Compound; Symmetry; Case; Method; Volume [Å³/atom]; measured
Ti₂CN; No. 123; +1% axial strain in the [100] direction; PET-OMat-S (machine-learned potential); 10; -
Th₂Pd; No. 140; -; r2SCAN meta-GGA; 27; volume 26.48 Å³/atom (diffraction)
Ga4TeSe3; P3m1; -; PBE+D3(BJ); 26; -
AlB6N6Sb; Fmm2; -; PBE+D3(BJ); 11; -
Li4CaCdGe2; R-3m; -; SevenNet-0 (machine-learned potential); 18; -
Ta₃Nb₄Ru₇; No. 99; ε_biax = +2.25% in the (001) plane; DFT (PBE); 16; -
Sn3Si5Ge8; Cm; Cm order with 46% unlike pairs; DFT (PBE); 25; -
ZrTa3C4; C2/m; -0.5% biaxial strain in the (001) plane; r2SCAN meta-GGA; 11; -
Sr₂SnNbO₆; No. 123; -; DFT (PBEsol); 13; -
TeI₂; No. 136; at 1 GPa; DFT-LDA; 41; -
TiO₂ (anatase); -; -; Buckingham (force field); 11; volume 11.36 Å³/atom (diffraction)
C16 Zr₂Ni; -; -; r2SCAN meta-GGA; 18; volume 18.32 Å³/atom (diffraction)
CSi₉; No. 8; -; PET-OMat-S (machine-learned potential); 18; -
TaNbO₅; No. 107; -; WC; 19; -
AuIn₂; No. 164; -; DFT (PBE); 25; AuIn2 (Fm-3m): volume 22.91 Å³/atom (diffraction)
NiAs-type CrTe; -; ε_biax = +2.4% in the (112̄0) plane; DFT-LDA; 22; unstrained CrTe (P63/mmc): volume 21.31 Å³/atom (diffraction)
NbW₃Se₈; No. 44; ε_biax = -2% in the (010) plane; GFN1-xTB (tight binding); 18; -
AlZrTaC₃; No. 5; -; PW91; 11; -
GeSiO₄; No. 65; at 3 GPa; rigid-ion Morse (force field); 9; -
layered LiCoO₂; -; ε_biax = +3% in the (0001) plane; MACE-MPA-0 (machine-learned potential); 9; unstrained LiCoO2 (R-3m): volume 8.06 Å³/atom (diffraction)
TiMoN; No. 74; -; DFT (PBEsol); 12; -
half-Heusler ZrPdSn; -; ε_biax = -1.5% in the (111) plane; DFT (PBE); 21; unstrained ZrPdSn (F-43m): volume 21.05 Å³/atom (diffraction)
FeB-type MnB; Pnma; -; DFT (PBEsol); 8; volume 8.59 Å³/atom (300 K, diffraction)
SnSi₃; No. 12; -; DFT (PBE); 24; -
clinopyroxene CaMgSi₂O₆; -; ε_biax = -2% in the (001) plane; rigid-ion Morse (force field); 11; unstrained CaMgSi2O6 (C2/c): volume 10.93 Å³/atom (10 K, diffraction)
Al₃PAs₂; No. 156; -; DFT (PBE); 23; -
PbCdSe₂; No. 156; -; r2SCAN meta-GGA; 34; -
rock-salt LaS; Fm-3m; -; DFT (PBE); 25; volume 24.24 Å³/atom (diffraction)
orthorhombic tridymite (SiO2); C2221; +1% uniaxial strain along [010]; non-SCC DFTB (tight binding); 14; unstrained SiO2 (C2221): volume 15.08 Å³/atom (diffraction)
Ta2Nb3N5; R-3m; -; PET-MAD-S 1.6 (machine-learned potential); 11; -
Hg₂ZnS₃; No. 156; -; MACE-MPA-0 (machine-learned potential); 25; -
HfZrN₂; No. 187; -; PET-MAD-S 1.6 (machine-learned potential); 12; -